Computed values

* HfNiGe (space group P4/nmm), lattice parameters set to PdNiGe values: DFT (PBE) electronic DOS in a window of about ±0.2 eV centered on the Fermi energy 0.432 states/eV per atom
* Ba₂SrTi₃O₉ (space group Pm), (001)-plane biaxial strain: -1.6%: DFT (PBE) d_max from Sr to its first coordination shell 3.053 Å, ε_zz (z normal to the (001) plane) 3.066 %
* ordered AlP₀.₇₅As₀.₂₅ (space group Cm), -2.4% strain applied along the [010] axis: MACE-MPA-0 (machine-learned potential) E_strained − E_unstrained 4.562 meV atom⁻¹, applied uniaxial stress (σ > 0 for tension) -2.864 GPa
* ordered Ge₀.₁₈₇₅Si₀.₈₁₂₅ (space group Cm): DFT (PBE) hole effective mass m_h* harmonically averaged over directions 0.194 m0
* cubic Mn₂O₃, +1.5% strain applied along the [001] axis: MACE-MPA-0 (machine-learned potential) average volume per atom 11.2 Å³/atom [measured: unstrained Mn2O3 (Ia-3): volume = 10.45 Å³/atom (diffraction)]
* Zn₄Ta₂O₉ (space group P3̄c1), (101̄0)-plane biaxial strain: +3%: HSE06@PBE calculated bandgap 5.13 eV
* cubic SrCl₂: DFT (PBEsol) hole effective mass m_h* harmonically averaged over directions 1.013 m0
* Cs₂O (space group R3̄m), -1.5% strain applied along the [11̄00] axis: DFT (PBE) (remark: doubtful) static dielectric constant 12.1
* MgNbO₃ (space group Pm3̄m): DFT (PBEsol) formation energy from the elements -2.28 eV per atom
* Ag2ClBr (space group P4/mmm): DFT-LDA (remark: doubtful: it includes the strain energy of another functional's geometry) energy relative to the R3̄m ordering 3.792 meV atom⁻¹
* VW (space group Pm-3m): PET-OMat-S (machine-learned potential) formation energy from the elements -0.07 eV per atom
* ordered Mg₀.₅Zn₀.₅HfO₃ (space group Pmc2₁): DFT (PBE) average volume per atom 11.5 Å³/atom
* Ti₂N₂FBr (space group Pmm2): PBE+D3(BJ) (remark: doubtful) mean clamped-ion dielectric constant 10.85, n_∞ (orientational average) 3.294
* Nb₃Sn (space group P6₃/mmc): DFT (PBEsol) average volume per atom 18.3 Å³/atom [measured: Nb3Sn (Pm-3n): volume = 18.42 Å³/atom (diffraction)]
* RuCuAl₂ (space group Amm2), (001)-plane biaxial strain: -1%: PET-OMat-S (machine-learned potential) E_strained − E_unstrained 1.799 meV atom⁻¹, mean in-plane normal stress in the tension-positive convention -2.132 GPa
* Cd2ZnS2Se (space group I-4m2), +1% biaxial strain in the (001) plane: r2SCAN meta-GGA lowest zone-center optical phonon frequency (negative if imaginary) 43.59 cm⁻¹
* BiSbAs₂O₁₀ (space group P1̄), (100)-plane biaxial strain: -1%: MACE-MPA-0 (machine-learned potential) E_strained − E_unstrained 1.174 meV atom⁻¹, mean in-plane normal stress in the tension-positive convention -1.288 GPa
* ordered MgI₁.₂₅Br₀.₇₅, isolated sheet: DFT (PBE) calculated bandgap 3.74 eV
* PtNi₃Ge₄ (space group R3): DFT (PBEsol) (remark: doubtful) c 7.818 Å
* 4H-SiC (space group P6₃mc), relaxed from P63mc polymorph 2: HSE06 hybrid DFT calculated minimum direct band gap 4.417 eV [measured: SiC (cubic, F-43m): smallest direct gap = 6.0 eV (300 K)]
* SnTiO₂Te (space group Pmm2): DFT-LDA (remark: without LO-TO splitting) highest-frequency Γ mode without LO–TO splitting 797 cm⁻¹
* Zn4ReGa (space group F-43m): MACE-MPA-0 (machine-learned potential) (remark: without LO-TO splitting) highest-frequency Γ mode without LO–TO splitting 325 cm⁻¹
* 2H-SnS₂: PBE+D3(BJ) lowest zone-center optical phonon frequency (negative if imaginary) 199.6 cm⁻¹, mean clamped-ion dielectric constant 8.060 [measured: electronic permittivity = 5.7 (along c)]
* ordered In₀.₅Ga₀.₅As (space group Pm): r2SCAN meta-GGA (remark: doubtful: it includes the strain energy of another functional's geometry) formation energy from the elements -0.39 eV per atom